Relaxed structures from a DFT study of Pd on Ga's site in GaAs (F-43m)

They can include metastable forms and reference structures, such as a clean host or a free molecule. Learned potentials proposed many of the starting structures, and made any amorphous part.

A periodic cell (As27Ga26Pd, charge +1), relaxed in HSE06:
54
Lattice="-8.502 0 8.502 0 8.502 8.502 -8.502 8.502 0" pbc="T T T"
Ga -2.851 0.083 2.829
Ga -2.818 5.592 2.807
Ga -8.497 5.718 2.819
Ga -8.488 11.28 2.832
Ga -5.572 8.43 2.932
As -4.262 4.223 4.241
As -7.074 7.055 4.287
As -9.913 9.911 4.279
Ga -2.931 8.446 5.571
Ga -5.675 0.083 5.65
Ga -2.831 2.852 5.672
Ga -5.697 5.592 5.684
Ga -8.5 8.479 5.684
Ga -5.69 11.343 5.675
As -7.118 4.163 7.093
As -9.914 7.057 7.09
As -4.303 7.064 7.059
As -12.728 9.91 7.093
As -7.103 9.924 7.084
As -9.92 12.776 7.083
Pd -8.501 0.203 8.505
Ga -8.512 5.615 8.493
Ga -14.192 5.72 8.514
Ga -2.831 5.722 8.465
Ga -11.322 8.479 8.505
Ga -5.703 8.483 8.485
Ga -14.182 11.275 8.511
Ga -2.841 11.279 8.46
Ga -8.51 11.353 8.495
As -9.907 4.163 9.891
As -12.718 7.055 9.931
As -7.11 7.057 9.896
As -9.921 9.924 9.901
As -4.291 9.916 9.889
As -12.755 12.757 9.909
As -7.101 12.782 9.906
As -9.88 15.678 9.87
As -15.485 9.742 10.033
Ga -5.685 5.67 11.319
Ga -8.521 8.484 11.302
Ga -11.332 11.342 11.314
Ga -5.694 11.352 11.311
As -9.945 7.064 12.703
As -7.116 9.918 12.713
As -12.759 9.96 12.748
As -9.93 12.764 12.731
As -12.762 15.582 12.745
As -15.595 12.759 12.755
Ga -8.534 5.721 14.169
Ga -8.552 11.283 14.155
Ga -11.341 14.169 14.168
As -10.023 9.755 15.472
As -12.772 12.761 15.581
As -15.641 15.679 15.623

A periodic cell (As27Ga26Pd, charge -1), relaxed in HSE06:
54
Lattice="-8.502 0 8.502 0 8.502 8.502 -8.502 8.502 0" pbc="T T T"
Pd -8.49 8.499 0.009
Ga -8.481 5.643 2.843
Ga -11.243 8.507 2.753
As -4.251 4.248 4.25
As -7.068 7.09 4.239
As -9.892 9.928 4.228
Ga -0.025 5.642 5.655
Ga -11.348 5.69 5.664
Ga -5.667 5.677 5.678
Ga -8.494 8.498 5.656
Ga -11.36 11.296 5.655
As -7.084 4.246 7.086
As -9.918 7.096 7.09
As -4.22 7.093 7.072
As -12.794 9.921 7.114
As -7.071 9.918 7.078
As -9.937 12.71 7.066
Ga -8.502 5.663 8.503
Ga -11.359 8.496 8.51
Ga -5.645 8.497 8.493
Ga -8.503 11.322 8.501
Ga -11.313 14.163 8.489
Ga -5.692 14.163 8.508
Ga -14.204 11.347 8.568
As -9.796 15.51 9.841
As -9.921 4.245 9.919
As -12.787 7.095 9.93
As -7.084 7.097 9.915
As -15.614 9.914 9.932
As -9.932 9.918 9.927
As -4.212 9.923 9.892
As -7.069 12.713 9.934
As -12.747 12.778 9.923
Ga -11.341 5.679 11.322
Ga -5.654 5.695 11.342
Ga -8.511 8.497 11.348
Ga -14.197 8.574 11.324
Ga -5.649 11.298 11.346
Ga -16.946 11.365 11.326
Ga -11.352 11.345 11.352
As -9.938 7.089 12.764
As -12.749 9.911 12.756
As -7.111 9.927 12.775
As -15.567 12.778 12.756
As -9.931 12.775 12.755
As -12.75 15.644 12.755
Ga -5.762 8.505 14.249
Ga -11.305 8.575 14.188
Ga -14.148 11.345 14.159
Ga -8.561 11.355 14.186
As -9.882 9.903 15.588
As -12.753 12.775 15.589
As -15.712 15.506 15.661
Ga -11.298 11.34 16.936

A periodic cell (As27Ga26Pd, charge -2, net moment 1 μB), relaxed in HSE06:
54
Lattice="-8.502 0 8.502 0 8.502 8.502 -8.502 8.502 0" pbc="T T T"
As -4.256 4.261 4.247
As -7.083 7.091 4.222
As -9.914 9.929 4.225
Ga -8.501 8.504 5.646
Ga -2.843 2.821 5.663
Ga -5.681 5.688 5.675
As -7.086 4.239 7.082
As -9.924 7.092 7.081
As -4.226 7.09 7.08
As -12.785 9.927 7.09
As -7.077 9.926 7.075
As -9.929 12.754 7.074
Pd -8.503 0.037 8.5
Ga -8.505 5.658 8.499
Ga -11.362 8.504 8.502
Ga -5.649 8.504 8.496
Ga -8.504 11.345 8.5
Ga -11.312 14.184 8.533
Ga -14.2 11.33 8.566
As -9.922 4.239 9.917
As -12.787 7.092 9.919
As -7.083 7.09 9.919
As -15.609 9.915 9.91
As -9.931 9.925 9.925
As -4.223 9.927 9.908
As -12.755 12.767 9.911
As -7.08 12.759 9.922
As -9.85 15.58 9.852
Ga -11.333 5.688 11.32
Ga -14.203 8.577 11.306
Ga -16.944 11.335 11.314
Ga -5.669 11.323 11.331
Ga -14.158 14.173 11.346
Ga -8.54 14.183 11.312
Ga -11.279 16.97 11.278
Ga -8.507 8.504 11.351
Ga -11.358 11.349 11.355
As -9.926 7.09 12.772
As -12.753 9.901 12.752
As -7.094 9.928 12.774
As -15.591 12.768 12.75
As -9.915 12.766 12.753
As -12.754 15.626 12.752
Ga -14.149 11.35 14.149
Ga -11.308 8.573 14.194
Ga -8.569 11.33 14.19
Ga -16.976 14.18 14.185
Ga -11.35 14.171 14.157
Ga -14.233 16.97 14.222
As -9.901 9.909 15.594
As -12.753 12.767 15.593
As -15.665 15.578 15.643
Ga -11.309 11.327 16.933
Ga -14.201 14.188 16.961

A periodic cell (As27Ga26Pd, charge -3), relaxed in HSE06:
54
Lattice="-8.502 0 8.502 0 8.502 8.502 -8.502 8.502 0" pbc="T T T"
As -4.245 4.275 4.242
As -7.086 7.098 4.209
As -9.92 9.935 4.22
Ga -8.497 8.513 5.637
Ga -5.676 5.703 5.67
Ga -11.315 11.355 5.672
As -7.07 4.23 7.071
As -9.911 7.085 7.075
As -4.214 7.095 7.084
As -12.765 9.935 7.069
As -7.074 9.934 7.074
As -9.908 12.807 7.08
Pd -8.492 0.016 8.492
Ga -8.496 5.641 8.494
Ga -11.349 8.512 8.492
Ga -5.64 8.512 8.495
Ga -8.495 11.374 8.493
Ga -14.193 11.307 8.568
Ga -11.291 14.22 8.578
As -9.919 4.229 9.919
As -12.778 7.098 9.903
As -7.076 7.085 9.912
As -15.625 9.887 9.864
As -9.914 9.934 9.916
As -4.223 9.935 9.919
As -12.746 12.755 9.896
As -7.081 12.808 9.905
As -9.882 15.658 9.883
Ga -11.318 5.704 11.314
Ga -14.206 8.59 11.284
Ga -16.923 11.305 11.295
Ga -5.678 11.355 11.311
Ga -14.157 14.145 11.333
Ga -8.58 14.221 11.288
Ga -11.314 16.943 11.312
Ga -8.493 8.511 11.35
Ga -11.35 11.351 11.357
As -12.743 9.892 12.747
As -15.596 12.755 12.741
As -12.743 15.576 12.744
As -9.905 7.095 12.777
As -7.068 9.933 12.767
As -9.888 12.752 12.752
Ga -14.137 11.351 14.138
Ga -11.285 8.588 14.207
Ga -8.568 11.3 14.199
Ga -11.332 14.14 14.157
Ga -16.912 14.219 14.199
Ga -14.174 16.942 14.175
As -9.862 9.879 15.63
As -12.741 12.752 15.599
As -15.606 15.657 15.604
Ga -11.294 11.303 16.921
Ga -14.201 14.221 16.909

A periodic cell (As27Ga26Pd, charge -1, net moment 2 μB), relaxed in HSE06:
54
Lattice="-8.502 0 8.502 0 8.502 8.502 -8.502 8.502 0" pbc="T T T"
Ga -2.818 0.007 2.818
Ga -5.629 8.501 2.874
As -4.25 4.247 4.251
As -7.076 7.073 4.26
As -9.912 9.921 4.255
Ga -5.685 0.007 5.683
Ga -5.687 5.639 5.688
Ga -8.497 8.495 5.67
Ga -11.326 11.343 5.677
As -7.096 4.194 7.093
As -9.914 7.071 7.09
As -4.257 7.074 7.077
As -12.749 9.922 7.092
As -7.084 9.928 7.087
As -9.917 12.781 7.087
Pd -8.501 0.146 8.505
Ga -8.502 5.63 8.502
Ga -11.335 8.494 8.506
Ga -5.667 8.495 8.499
Ga -14.182 11.295 8.55
Ga -8.501 11.358 8.503
Ga -11.309 14.216 8.524
As -9.91 4.194 9.909
As -12.744 7.072 9.929
As -7.089 7.072 9.914
As -9.918 9.927 9.919
As -4.251 9.924 9.911
As -12.746 12.764 9.907
As -7.084 12.781 9.919
As -9.871 15.65 9.886
As -15.526 9.844 9.986
Ga -11.315 5.639 11.317
Ga -8.505 8.495 11.335
Ga -16.955 11.297 11.328
Ga -5.678 11.341 11.326
Ga -11.339 11.351 11.34
Ga -14.166 14.163 11.339
Ga -8.526 14.21 11.316
As -9.927 7.075 12.747
As -9.909 12.766 12.746
As -12.751 9.931 12.754
As -7.092 9.924 12.751
As -15.596 12.765 12.76
As -12.753 15.598 12.754
Ga -11.368 8.509 14.137
Ga -8.561 11.298 14.175
Ga -14.165 11.351 14.167
Ga -16.981 14.215 14.194
Ga -11.342 14.161 14.166
As -9.975 9.856 15.523
As -12.761 12.765 15.6
As -15.625 15.651 15.631
Ga -11.326 11.296 16.945
Ga -14.193 14.213 16.981

A periodic cell (As27Ga26Pd, net moment 3 μB), relaxed in HSE06:
54
Lattice="-8.502 0 8.502 0 8.502 8.502 -8.502 8.502 0" pbc="T T T"
Ga -0.023 2.822 2.819
As -4.261 4.257 4.241
As -7.097 7.085 4.239
As -9.934 9.913 4.25
Ga -2.844 2.844 5.658
Ga -5.678 5.675 5.655
Ga -8.512 8.496 5.66
Ga -5.675 11.325 5.658
As -7.091 4.252 7.075
As -9.927 7.079 7.079
As -4.261 7.085 7.077
As -12.754 9.913 7.071
As -7.097 9.915 7.079
As -9.928 12.754 7.077
Ga -5.683 2.823 8.478
Ga -8.511 5.662 8.494
Ga -2.854 5.662 8.491
Ga -11.345 8.496 8.493
Ga -5.68 8.497 8.493
Ga -8.513 11.336 8.492
Ga -2.833 11.32 8.509
Ga -5.668 14.161 8.491
Pd -8.503 16.945 8.5
As -9.929 4.252 9.914
As -12.764 7.085 9.908
As -7.095 7.079 9.91
As -15.612 9.908 9.894
As -9.926 9.915 9.908
As -4.269 9.913 9.918
As -12.771 12.731 9.915
As -7.098 12.755 9.908
As -9.955 15.563 9.936
Ga -11.349 5.675 11.328
Ga -5.686 5.653 11.319
Ga -14.186 8.513 11.321
Ga -8.512 8.497 11.325
Ga -2.856 8.506 11.339
Ga -11.346 11.324 11.332
Ga -5.681 11.347 11.325
Ga -8.517 14.161 11.337
As -9.927 7.085 12.746
As -12.759 9.913 12.748
As -7.089 9.912 12.738
As -15.593 12.731 12.735
As -12.761 15.555 12.746
As -9.929 12.727 12.759
Ga -5.666 8.506 14.149
Ga -8.512 5.662 14.151
Ga -11.335 8.513 14.173
Ga -8.5 11.32 14.173
Ga -11.337 14.152 14.171
As -9.901 9.897 15.607
As -12.748 12.727 15.578
As -15.57 15.562 15.552

A periodic cell (As27Ga26Pd, net moment 1 μB), relaxed in HSE06 with forces of up to 0.11 eV/Å left:
54
Lattice="-8.502 0 8.502 0 8.502 8.502 -8.502 8.502 0" pbc="T T T"
Ga -2.804 0.036 2.791
Ga -8.485 5.65 2.842
Ga -5.655 8.511 2.856
As -4.262 4.254 4.241
As -9.914 9.917 4.247
As -7.081 7.073 4.254
Ga -2.862 2.824 5.648
Ga -5.719 0.036 5.693
Ga -5.681 5.655 5.679
Ga -0.03 5.67 5.661
Ga -8.506 8.49 5.661
Ga -5.674 11.335 5.66
As -7.112 4.223 7.082
As -9.927 7.08 7.079
As -4.254 7.087 7.071
As -12.766 9.91 7.094
As -7.094 9.915 7.077
As -9.938 12.727 7.064
Ga -5.705 2.808 8.513
Ga -8.511 5.659 8.494
Ga -2.828 5.676 8.473
Ga -11.346 8.489 8.501
Ga -5.677 8.491 8.489
Ga -8.51 11.332 8.495
Ga -5.679 14.162 8.517
As -9.921 4.221 9.895
As -12.761 7.077 9.921
As -7.095 7.08 9.909
As -9.928 9.915 9.911
As -4.248 9.912 9.886
As -7.079 12.722 9.928
As -12.764 12.752 9.91
As -9.841 15.553 9.883
As -15.573 9.828 9.952
Ga -11.333 5.655 11.316
Ga -5.679 5.668 11.323
Ga -8.515 8.491 11.326
Ga -16.991 11.317 11.312
Ga -11.347 11.334 11.329
Ga -5.658 11.313 11.339
As -9.936 7.082 12.742
As -12.765 9.93 12.742
As -7.116 9.918 12.747
As -15.592 12.753 12.745
As -9.938 12.76 12.741
As -12.763 15.593 12.745
Ga -11.36 8.532 14.139
Ga -8.562 11.326 14.166
Ga -11.345 14.169 14.165
As -9.956 9.867 15.526
As -12.765 12.759 15.576
As -15.648 15.56 15.649
Ga -11.325 11.316 16.944
Pd -8.526 8.533 16.991

A periodic cell (As27Ga26Pd, charge +1), relaxed in DD-RSH-CAM:
54
Lattice="-8.502 0 8.502 0 8.502 8.502 -8.502 8.502 0" pbc="T T T"
Ga -2.849 0.083 2.828
Ga -2.815 5.588 2.804
Ga -8.5 5.724 2.814
Ga -8.482 11.274 2.827
Ga -5.568 8.425 2.936
As -4.262 4.223 4.241
As -7.075 7.052 4.289
As -9.912 9.912 4.279
Ga -2.935 8.442 5.567
Ga -5.677 0.083 5.652
Ga -2.83 2.853 5.673
Ga -5.7 5.587 5.687
Ga -8.5 8.479 5.683
Ga -5.692 11.346 5.676
As -7.121 4.157 7.095
As -9.914 7.056 7.09
As -4.305 7.062 7.059
As -12.728 9.911 7.093
As -7.104 9.924 7.085
As -9.919 12.779 7.083
Pd -8.5 0.21 8.506
Ga -8.512 5.614 8.493
Ga -14.197 5.726 8.511
Ga -2.827 5.728 8.468
Ga -11.322 8.479 8.504
Ga -5.703 8.483 8.485
Ga -14.187 11.269 8.516
Ga -2.836 11.273 8.454
Ga -8.509 11.355 8.495
As -9.905 4.157 9.889
As -12.716 7.052 9.93
As -7.111 7.057 9.895
As -9.921 9.925 9.9
As -4.291 9.918 9.888
As -12.756 12.758 9.904
As -7.102 12.785 9.905
As -9.874 15.691 9.863
As -15.483 9.731 10.035
Ga -5.685 5.669 11.318
Ga -8.521 8.484 11.302
Ga -11.331 11.346 11.312
Ga -5.695 11.353 11.31
As -9.945 7.061 12.701
As -7.117 9.92 12.713
As -12.759 9.967 12.748
As -9.926 12.765 12.731
As -12.763 15.582 12.745
As -15.599 12.761 12.755
Ga -8.531 5.727 14.174
Ga -8.558 11.277 14.16
Ga -11.341 14.168 14.168
As -10.023 9.743 15.473
As -12.772 12.762 15.585
As -15.647 15.692 15.629

A periodic cell (As27Ga26Pd, charge -1), relaxed in DD-RSH-CAM:
54
Lattice="-8.502 0 8.502 0 8.502 8.502 -8.502 8.502 0" pbc="T T T"
Pd -8.489 8.488 0.009
Ga -11.238 8.506 2.749
Ga -8.478 5.644 2.843
As -4.251 4.248 4.25
As -7.066 7.091 4.239
As -9.891 9.929 4.226
Ga -0.028 5.642 5.655
Ga -11.349 5.693 5.664
Ga -5.667 5.677 5.678
Ga -8.494 8.498 5.655
Ga -11.362 11.292 5.654
As -7.084 4.245 7.085
As -9.917 7.097 7.09
As -4.219 7.094 7.07
As -12.796 9.922 7.115
As -7.071 9.919 7.077
As -9.939 12.707 7.064
Ga -8.502 5.662 8.503
Ga -11.359 8.496 8.51
Ga -5.644 8.497 8.493
Ga -8.503 11.322 8.502
Ga -11.311 14.165 8.487
Ga -5.694 14.165 8.509
Ga -14.207 11.346 8.57
As -9.793 15.51 9.838
As -9.922 4.244 9.919
As -12.788 7.096 9.931
As -7.085 7.098 9.914
As -15.622 9.91 9.926
As -9.933 9.918 9.928
As -4.21 9.924 9.89
As -7.067 12.711 9.935
As -12.746 12.78 9.922
Ga -11.341 5.679 11.321
Ga -5.652 5.698 11.343
Ga -8.511 8.497 11.349
Ga -14.2 8.577 11.32
Ga -5.647 11.295 11.347
Ga -16.944 11.364 11.325
Ga -11.352 11.345 11.352
As -9.941 7.091 12.763
As -12.748 9.908 12.756
As -7.112 9.928 12.777
As -15.567 12.781 12.757
As -9.931 12.778 12.755
As -12.75 15.653 12.755
Ga -11.301 8.578 14.191
Ga -14.148 11.345 14.159
Ga -8.564 11.354 14.189
Ga -5.767 8.504 14.254
As -9.874 9.898 15.595
As -12.754 12.777 15.59
As -15.717 15.507 15.663
Ga -11.294 11.338 16.933

A periodic cell (As27Ga26Pd, charge -2, net moment 1 μB), relaxed in DD-RSH-CAM:
54
Lattice="-8.502 0 8.502 0 8.502 8.502 -8.502 8.502 0" pbc="T T T"
As -4.256 4.262 4.247
As -7.083 7.091 4.222
As -9.915 9.929 4.224
Ga -8.501 8.504 5.645
Ga -2.844 2.82 5.663
Ga -5.68 5.688 5.674
As -7.085 4.239 7.081
As -9.924 7.093 7.082
As -4.225 7.09 7.08
As -12.787 9.927 7.089
As -7.077 9.926 7.075
As -9.93 12.753 7.074
Pd -8.503 0.039 8.5
Ga -8.505 5.657 8.499
Ga -11.363 8.505 8.502
Ga -5.648 8.504 8.497
Ga -8.504 11.346 8.5
Ga -11.31 14.185 8.534
Ga -14.201 11.329 8.566
As -9.847 15.582 9.849
As -9.924 4.239 9.918
As -12.788 7.091 9.919
As -7.083 7.091 9.918
As -15.61 9.915 9.91
As -9.93 9.925 9.924
As -4.222 9.927 9.909
As -12.755 12.768 9.91
As -7.08 12.759 9.923
Ga -11.334 5.688 11.32
Ga -14.204 8.576 11.305
Ga -16.944 11.335 11.313
Ga -5.669 11.322 11.331
Ga -14.157 14.175 11.346
Ga -8.54 14.184 11.311
Ga -11.276 16.967 11.275
Ga -8.507 8.504 11.352
Ga -11.357 11.349 11.355
As -9.926 7.089 12.773
As -12.753 9.898 12.752
As -7.093 9.928 12.775
As -15.592 12.768 12.751
As -9.914 12.766 12.753
As -12.753 15.631 12.752
Ga -14.149 11.349 14.149
Ga -11.307 8.571 14.195
Ga -8.568 11.329 14.191
Ga -16.976 14.18 14.186
Ga -11.35 14.172 14.157
Ga -14.236 16.966 14.225
As -9.901 9.908 15.594
As -12.753 12.767 15.595
As -15.669 15.581 15.646
Ga -11.307 11.326 16.933
Ga -14.203 14.189 16.961

A periodic cell (As27Ga26Pd, charge -3), relaxed in DD-RSH-CAM:
54
Lattice="-8.502 0 8.502 0 8.502 8.502 -8.502 8.502 0" pbc="T T T"
As -4.245 4.277 4.242
As -7.086 7.098 4.207
As -9.922 9.936 4.22
Ga -8.497 8.513 5.635
Ga -5.676 5.704 5.669
Ga -11.315 11.357 5.672
As -7.069 4.229 7.07
As -9.911 7.086 7.076
As -4.212 7.094 7.084
As -12.766 9.936 7.067
As -7.074 9.935 7.074
As -9.908 12.809 7.08
Pd -8.492 0.019 8.492
Ga -8.496 5.639 8.494
Ga -11.35 8.512 8.492
Ga -5.639 8.512 8.495
Ga -8.495 11.375 8.493
Ga -14.196 11.303 8.568
Ga -11.289 14.222 8.58
As -9.92 4.229 9.92
As -12.78 7.098 9.903
As -7.077 7.086 9.912
As -15.629 9.882 9.86
As -9.913 9.934 9.915
As -4.222 9.936 9.92
As -12.746 12.754 9.893
As -7.082 12.811 9.905
As -9.878 15.663 9.878
Ga -11.318 5.704 11.314
Ga -14.209 8.59 11.282
Ga -16.923 11.302 11.292
Ga -5.678 11.357 11.311
Ga -14.158 14.143 11.332
Ga -8.582 14.223 11.286
Ga -11.313 16.943 11.31
Ga -8.493 8.511 11.352
Ga -11.35 11.35 11.358
As -12.743 9.887 12.747
As -15.599 12.754 12.741
As -12.743 15.576 12.744
As -9.905 7.095 12.779
As -7.066 9.934 12.768
As -9.884 12.751 12.752
Ga -14.136 11.351 14.137
Ga -11.282 8.587 14.209
Ga -8.568 11.296 14.202
Ga -11.331 14.138 14.158
Ga -16.91 14.222 14.201
Ga -14.176 16.942 14.176
As -9.858 9.874 15.634
As -12.741 12.751 15.603
As -15.61 15.662 15.608
Ga -11.291 11.299 16.921
Ga -14.203 14.224 16.907

A periodic cell (As27Ga26Pd, charge -1, net moment 2 μB), relaxed in DD-RSH-CAM:
54
Lattice="-8.502 0 8.502 0 8.502 8.502 -8.502 8.502 0" pbc="T T T"
Ga -2.816 0.005 2.815
Ga -5.626 8.496 2.877
As -4.25 4.247 4.251
As -7.077 7.071 4.261
As -9.913 9.922 4.255
Ga -5.688 0.006 5.686
Ga -5.688 5.637 5.689
Ga -8.497 8.495 5.669
Ga -11.326 11.344 5.678
As -7.096 4.191 7.094
As -9.914 7.071 7.09
As -4.258 7.073 7.077
As -12.75 9.923 7.091
As -7.084 9.928 7.088
As -9.917 12.782 7.087
Pd -8.501 0.155 8.505
Ga -8.502 5.629 8.502
Ga -11.336 8.494 8.506
Ga -5.666 8.495 8.499
Ga -8.501 11.358 8.503
Ga -11.306 14.219 8.525
Ga -14.184 11.292 8.552
As -9.909 4.191 9.908
As -12.743 7.071 9.928
As -7.09 7.072 9.914
As -9.918 9.928 9.918
As -4.251 9.925 9.912
As -12.746 12.765 9.904
As -7.085 12.783 9.919
As -9.865 15.656 9.879
As -15.523 9.839 9.988
Ga -11.313 5.637 11.316
Ga -8.505 8.495 11.336
Ga -16.953 11.294 11.326
Ga -5.678 11.342 11.325
Ga -11.338 11.352 11.339
Ga -14.166 14.163 11.339
Ga -8.528 14.212 11.314
As -9.926 7.073 12.746
As -9.906 12.767 12.746
As -12.751 9.934 12.754
As -7.091 9.924 12.751
As -15.599 12.766 12.76
As -12.753 15.6 12.753
Ga -11.371 8.504 14.134
Ga -8.562 11.296 14.176
Ga -14.166 11.352 14.168
Ga -16.979 14.217 14.196
Ga -11.342 14.161 14.166
As -9.978 9.851 15.52
As -12.761 12.766 15.603
As -15.632 15.657 15.637
Ga -11.324 11.293 16.944
Ga -14.196 14.215 16.979

A periodic cell (As27Ga26Pd, net moment 3 μB), relaxed in DD-RSH-CAM:
54
Lattice="-8.502 0 8.502 0 8.502 8.502 -8.502 8.502 0" pbc="T T T"
Ga -0.017 2.817 2.809
Ga -2.847 5.675 2.828
As -4.262 4.251 4.242
As -7.095 7.088 4.235
As -9.929 9.917 4.245
Ga -2.842 2.838 5.66
Ga -5.677 5.676 5.655
Ga -8.512 8.496 5.659
Ga -5.671 11.325 5.656
As -7.09 4.25 7.07
As -9.927 7.077 7.078
As -4.256 7.089 7.074
As -12.759 9.917 7.075
As -7.094 9.916 7.076
As -9.926 12.755 7.078
Ga -5.693 2.818 8.483
Ga -8.511 5.657 8.493
Ga -2.851 5.665 8.489
Ga -11.346 8.496 8.493
Ga -5.677 8.496 8.493
Ga -8.512 11.333 8.493
Ga -2.824 11.313 8.502
Ga -5.672 14.165 8.494
Pd -8.504 16.933 8.5
As -9.933 4.251 9.916
As -12.768 7.089 9.912
As -7.096 7.078 9.91
As -15.625 9.896 9.88
As -9.929 9.915 9.912
As -4.264 9.918 9.912
As -12.77 12.732 9.908
As -7.098 12.756 9.908
As -9.954 15.568 9.932
Ga -5.684 5.652 11.321
Ga -14.194 8.518 11.313
Ga -8.511 8.497 11.329
Ga -2.852 8.512 11.334
Ga -11.348 11.325 11.335
Ga -5.682 11.34 11.324
Ga -8.515 14.166 11.332
As -12.76 9.903 12.747
As -7.094 9.919 12.743
As -15.6 12.732 12.737
As -12.761 15.564 12.746
As -9.93 7.089 12.75
As -9.92 12.73 12.757
Ga -8.513 5.666 14.155
Ga -11.327 8.52 14.181
Ga -5.671 8.512 14.153
Ga -8.508 11.312 14.183
Ga -11.338 14.149 14.169
As -9.889 9.883 15.621
As -12.751 12.73 15.586
As -15.572 15.568 15.555

A periodic cell (As27Ga26Pd, net moment 1 μB), relaxed in DD-RSH-CAM with forces of up to 0.15 eV/Å left:
54
Lattice="-8.502 0 8.502 0 8.502 8.502 -8.502 8.502 0" pbc="T T T"
Ga -5.678 5.662 0.019
Ga -2.803 0.037 2.789
Ga -8.482 5.652 2.842
Ga -5.656 8.511 2.854
As -4.263 4.253 4.241
As -9.913 9.919 4.246
As -7.082 7.075 4.257
Ga -2.862 2.824 5.647
Ga -5.721 0.038 5.694
Ga -5.68 5.656 5.68
Ga -0.031 5.673 5.662
Ga -8.508 8.492 5.662
As -7.111 4.221 7.08
As -9.927 7.078 7.079
As -4.256 7.089 7.072
As -12.767 9.912 7.094
As -7.092 9.917 7.075
As -9.939 12.726 7.064
Ga -5.709 2.806 8.516
Ga -8.511 5.657 8.494
Ga -2.828 5.679 8.472
Ga -11.345 8.491 8.499
Ga -5.679 8.492 8.491
Ga -8.511 11.331 8.494
As -9.921 4.221 9.895
As -12.757 7.079 9.921
As -7.095 7.078 9.91
As -15.579 9.818 9.944
As -9.93 9.917 9.914
As -4.246 9.914 9.883
As -7.078 12.719 9.928
As -12.764 12.753 9.907
As -9.841 15.554 9.884
Ga -11.332 5.654 11.318
Ga -5.678 5.668 11.325
Ga -8.513 8.492 11.326
Ga -16.988 11.315 11.308
Ga -11.349 11.338 11.33
Ga -5.658 11.312 11.339
As -9.936 7.084 12.74
As -12.765 9.928 12.741
As -7.117 9.921 12.749
As -15.594 12.754 12.745
As -9.936 12.762 12.739
As -12.763 15.596 12.745
Ga -11.359 8.534 14.14
Ga -14.175 11.338 14.16
Ga -8.567 11.325 14.17
Ga -11.347 14.17 14.164
As -9.95 9.858 15.532
As -12.766 12.761 15.579
As -15.647 15.561 15.651
Ga -11.322 11.316 16.94
Pd -8.525 8.517 16.992
